First-principles data

Cu3Sn in P63/mmc, hexagonal by r2SCAN+SOC => volume 14.1 Å³/atom [experimental value: Cu3Sn (Cmcm): volume 14.28 Å³/atom (293 K, diffraction)]
LaPb2 in I41/amd by MACE-MPA-0 (machine-learned potential) => volume 34.1 Å³/atom